First-principles data

At the PET-MAD-S 1.6 (machine-learned potential) level, Al5C3N (space group P63mc, No. 186) shows a volume of 11 Å³/atom. In the lab, it shows a volume of 11.22 Å³/atom (diffraction).
According to Stillinger-Weber (force field), Hg4Zn4S7Se (space group P3m1, No. 156) (-4.5% [0001] uniaxial strain) has a volume of 22 Å³/atom.
At the r²SCAN level, PbSrTa2O6 (space group P4/mmm, No. 123) shows a volume of 13 Å³/atom.
According to PBEsol, NaMgAs (space group P4/nmm, No. 129) (at a pressure of 0.5 GPa) has a volume of 22 Å³/atom. Experimentally, NaMgAs (P4/nmm) at ambient pressure has a volume of 23.18 Å³/atom (diffraction).
At the PET-MAD-S 1.6+D3(BJ) (machine-learned potential) level, W4Se7Te (space group P3m1, No. 156) shows a volume of 21 Å³/atom.
At the PBEsol level, PtNi3Al4 (space group R3, No. 146) (at a pressure of 1.5 GPa) shows a volume of 13 Å³/atom.
At the PET-MAD-S 1.6 (machine-learned potential) level, BaSnO2S (space group P4/mmm) (at 2.5 GPa) shows a volume of 17 Å³/atom.
At the PBE level, K4PbO4 (space group P-1, No. 2) (at a pressure of 1.5 GPa) shows a volume of 21 Å³/atom. As measured, K4PbO4 (P-1) at ambient pressure has a volume of 20.79 Å³/atom (diffraction).
According to PBE, BiSbSeTe2 (space group Imm2, No. 44) has a volume of 32 Å³/atom.
According to PBE, 2H-silver indium oxide (space group P63/mmc, No. 194) (-1% isotropic strain within the (0001) plane) has a volume of 15 Å³/atom. In the lab, unstrained AgInO2 (R-3m) shows a volume of 14.63 Å³/atom (diffraction).
At the LDA level, lonsdaleite (carbon) shows a volume of 6 Å³/atom. As measured, it has a volume of 5.56 Å³/atom (diffraction).
At the r²SCAN level, SrAl2Se4 (space group Cccm, No. 66) shows a volume of 27 Å³/atom.
At the PBE level, In2ClBr (space group Amm2) shows a volume of 33 Å³/atom.
According to PET-OMAD-S (machine-learned potential), HfTi3C2N2 (space group Pmm2, No. 25) (+1.5% [010] uniaxial strain) has a volume of 10 Å³/atom.
At the r²SCAN level, Zr2Si3C3Sn2 (space group P3m1, No. 156) (at a pressure of 6 GPa) shows a volume of 16 Å³/atom.
At the GFN1-xTB (tight binding) level, Al7GaAs8 (space group Pm) shows a volume of 22 Å³/atom.
According to r²SCAN, tetragonal SrC2 (space group I4/mmm) (+1.5% uniaxial strain along [110]) has a volume of 19 Å³/atom. When unstrained SrC2 (I4/mmm) is measured, the volume is 19.09 Å³/atom (diffraction).
According to PBEsol, monoclinic cobalt diantimonide (space group P21/c, No. 14) has a volume of 20 Å³/atom.
At the RPBE level, TiCu2Al (space group P4/mmm, No. 123) shows a volume of 14 Å³/atom. Measurements on TiCu2Al (Fm-3m) find a volume of 13.66 Å³/atom (diffraction).
At the MACE-MPA-0 (machine-learned potential) level, PtTi (space group P4/mmm, No. 123) shows a volume of 16 Å³/atom. In experiments on PtTi (Pm-3m), the volume is 16.26 Å³/atom (diffraction).
According to PBEsol, HgGeO3 (space group R32) (-1% biaxial strain in the (0001) plane) has a volume of 12 Å³/atom.
According to PBEsol, Sn3SiGe4 (space group R3, No. 146) has a volume of 23 Å³/atom.
At the EAM (force field) level, Pt3Pd (space group Cmmm) shows a volume of 15 Å³/atom.
At the PBEsol level, In2B3As2Sb3 (space group Cm) shows a volume of 20 Å³/atom.